First-principles data

When rhombohedral lanthanum aluminium oxide (R3̄c, No. 167) (uniaxial strain ∥ [0001]: +3%, transverse dimensions constant) is calculated with HSE06+D3(BJ), the calculated bandgap energy is 5.47 eV. In experiments on unstrained LaAlO3 (rhombohedral perovskite, R-3c), the band gap is 5.5 eV (single crystal, 300 K, VUV optical absorption).
We ran DFT (PBEsol) on InMnGdO₄ (I4mm, No. 107) and found that its volume is 12.4 Å^3/atom.
We ran DFT (PBEsol) on SnGeC₃ (R3m, No. 160) and found that its volume is 12.4 Å^3/atom.
We ran DFT (PBEsol) on NaCl-type yttrium monoarsenide and found that its VRH Poisson's ratio is 0.233, its longitudinal sound velocity vl (polycrystalline) is 5.197 km/s, its aggregate shear-wave velocity VS is 3.068 km/s and its Debye temperature from elastic constants is 351.9 K.
When Al₃Fe₃Se₄O₄ (R3m, No. 160) (keeping the Fe₃Al₃S₄O₄ lattice) is calculated with DFT (PBE), the net magnetization is 0.58 μ_B/atom.
We ran RPBE+D4 on luzonite Ga₀.₇₅Al₀.₂₅As (P4̄3m, No. 215) ((001) in-plane biaxial strain of +1.2%) and found that its volume is 22.5 Å^3/atom.
When a freestanding sheet of NaSbBr₄ (keeping the AgSbBr₄ lattice) is calculated with hybrid DFT (HSE06), the calculated bandgap energy is 2.80 eV.
We ran PET-OMAD-S (machine-learned potential) on ordered Mg₀.₅Cd₀.₅S₀.₅Se₀.₅ (Pmm2, No. 25) ((001) in-plane biaxial strain of -1%) and found that its volume is 25.2 Å^3/atom.
We ran rev-vdW-DF2 on α-stannous selenide (Pnma, No. 62) and found that its calculated bandgap energy is 0.55 eV. Experiment gives it a band gap of 0.92 eV (orthorhombic GeSe-type).
We ran GFN1-xTB (tight binding) on Si₂CGe (P4̄m2, No. 115) ((001) in-plane biaxial strain of +1%) and found that its lowest q = 0 optical phonon frequency ν_opt (minus sign if imaginary) is 156.0 cm⁻¹.
We ran PBE+D3(BJ) on VSnS4 (P-3m1) and found that its unit cell dimension a is 3.476 Å, its lattice constant c is 11.24 Å, its crystallographic density Dx is 4.204 g/cm³, its average nearest-neighbor distance ⟨dNN⟩ is 2.471 Å, its shortest bond length from V to its first coordination sphere is 2.412 Å and its maximum distance from V to its first-shell neighbors is 2.412 Å.
When Cu₇InO₄ (C2/m, No. 12) is calculated with MACE-MPA-0 (machine-learned potential), the volume is 14.4 Å^3/atom.